First-principles data

AgAlO2 [P63/mmc], +0.5% biaxial strain in the (0001) plane / PBEsol / static dielectric constant ε0: 10.6
L12 FePd3 [Pm-3m], +2.4% biaxial strain in the (110) plane, other dimensions held / PBE / magnetic moment per atom: 1.07 μ_B/atom; vs measured: unstrained FePd3 (Pm-3m): saturation moment per atom = 1.1 μB (magnetic induction)